Calculated properties

GGA-PBE gives orthorhombic O10TiVW2 (#25) (remark: doubtful: the cell and its end members may not have kept one structure) an energy of mixing from TiWO5 and VWO5 in the Pmm2 structure of -3.504 meV/atom. rev-vdW-DF2 gives trigonal Ag2Cr3S5SeTe (#143) (remark: doubtful: it includes the strain energy of another functional's geometry) an energy of mixing from Ag2Cr3S6Te and Ag2Cr3Se6Te in the P-62m structure of -2.788 meV/atom. Experiment gives bulk FeTe2 (Pnnm) a band gap of 0.35 eV (electrical transport). DFT-LDA gives the (010) surface of marcasite FeTe2 (Pnnm) (12.5 Å film) (remark: doubtful) a calculated band gap of 0.00 eV. r²SCAN predicts that hydrogen at the oxygen position (next to 2 Zr) in rhombohedral HfLa4O14Zr3 (#166) (on 1 of 28 sublattice sites) has a lattice constant a of 7.634 Å, a lattice constant c of 18.76 Å, a mean distance from the doped site to its 2 nearest neighbours of 2.165 Å and a change in volume per atom of -0.333 %. PET-OMAD-S (machine-learned potential) gives neutral copper in an interstitial position in trigonal Ga2NP (#156) (36-atom simulation cell, with respect to the elemental phases) a defect formation energy of 1.15 eV. SevenNet-0 (machine-learned potential) predicts that zinc at the silver position in tetragonal silver indium disulfide (on 1 of 8 sublattice sites) has a substitution energy of -0.94 eV. GGA-PBE predicts that the (11-20) face of rhombohedral bismuth antimonide (BiSb) (#160) (d_slab = 13.3 Å) has an ionization potential of 4.30 eV. r²SCAN+D3(BJ) gives a 2D sheet of rhombohedral STaTe (#160) (1-layer slab) a calculated band gap of 0.00 eV. MS2 predicts that hexagonal CaCu5 (#191) (remark: doubtful: it includes the strain energy of another functional's geometry) has an energy of formation of -0.08 eV per atom. As measured, SiO2 (P41212) has a volume of 14.11 Å³/atom (10 K, diffraction). PET-OMAD-S (machine-learned potential) gives α-cristobalite SiO2 (P41212) a volume of 14.9 Å³ per atom. EAM (force field) predicts that the rhombohedral AgMg(11-20) surface (#166) (d_slab = 7.5 Å) has a surface energy of 0.70 J/m². PET-OMat-S (machine-learned potential) gives orthorhombic HfNb2O8W (#47) a highest zone-centre vibration of the computed cell of 748.0 cm⁻¹.